At the PBEsol level, a sheet of SnBiInTe$_4$ (remark: doubtful: the gap is so narrow that the bands may be inverted) shows a mean electron effective mass of 0.24 m_e.
At the PBE level, a sheet of HgBr2 shows a lowest optical phonon at the zone centre (negative if imaginary) of 18.13 cm⁻¹.
According to PBE, TiV4Si3 [I4/mcm] (+3% biaxial strain in the (001) plane, other dimensions held) has a mean distance to the nearest neighbour of 2.511 Å, a shortest distance from Ti to its first shell of neighbours of 2.360 Å and a longest distance from Ti to its first shell of neighbours of 2.647 Å.
At the GFN1-xTB (tight binding) level, α-elemental tin [Fd-3m] shows a shear modulus (Hill average) of 17.48 GPa, a Young's modulus (Hill average) of 47.70 GPa, an elastic constant C11 of 74.54 GPa, an elastic constant C12 of 50.70 GPa, an elastic constant C44 of 22.60 GPa and a Poisson's ratio (Hill average) of 0.364. As measured, it has a C11 of 69 GPa (cubic, single crystal), a C12 of 29 GPa (diamond) and a C44 of 36.2 GPa (gray tin). As measured, Sn (I41/amd) has a Poisson's ratio of 0.36. As measured, Sn (tetragonal, I41/amd) has a shear modulus of 20.4 GPa (polycrystal). As measured, Sn (β (tetragonal), I41/amd) has a Young's modulus of 44 GPa.
At the r2SCAN level, a sheet of ZnCl$_2$ (zinc(II) chloride) shows a mean distance to the nearest neighbour of 2.463 Å, a height between the outermost atoms of 2.729 Å, a lattice constant a of 3.551 Å and a mean distance from the Zn site to its 6 nearest neighbours of 2.463 Å.
According to MACE-MPA-0+D3(BJ) (machine-learned potential), CuPt-type In$_{0.5}$Ga$_{0.5}$As has a volume of 25.9 Å³/atom.
At the HSE06@PBE level, a sheet of WTe$_2$ (tungsten(IV) telluride) shows an electron affinity of 3.11 eV.
According to LDA, LuGa$_2$AlS$_6$ [R3] has a mean electron effective mass of 0.37 m_e.
According to PBEsol, MgHgS2 [P4/mmm] has an elastic constant C13 of 61.30 GPa, an elastic constant C33 of 121.5 GPa and an elastic constant C44 of 30.34 GPa.
At the PBEsol level, PtCuAl [P3m1] shows a calculated band gap of 0.00 eV.
According to r2SCAN, CsCl-type ruthenium monosilicide has a volume of 12.4 Å³/atom.
According to LDA, Hf$_2$TiSe$_4$Te$_2$ [P3m1] has a density of states within about 0.2 eV of the Fermi level of 0.326 states/eV per atom.
At the CHGNet 0.3.0 (machine-learned potential) level, Ca2ZrRuO6 [I4/m] (at 1.5 GPa) shows a volume of 12.6 Å³/atom.
At the SevenNet-0 (machine-learned potential) level, GaAl3Se6 [Cm] shows a shear modulus (Hill average) of 22.41 GPa, a Young's modulus (Hill average) of 58.93 GPa, a Poisson's ratio (Hill average) of 0.315, a longitudinal speed of sound in a polycrystal of 4.278 km/s, a transverse speed of sound in a polycrystal of 2.224 km/s and an elastic Debye temperature of 261.0 K.
According to PET-MAD-S 1.6 (machine-learned potential), VTi$_3$Si$_2$Ge$_2$ [Pmmm] has a formation energy of -0.40 eV/atom.
At the PET-MAD-S 1.6 (machine-learned potential) level, LuNaSSe [I4$_1$md] shows a volume of 22.4 Å³/atom.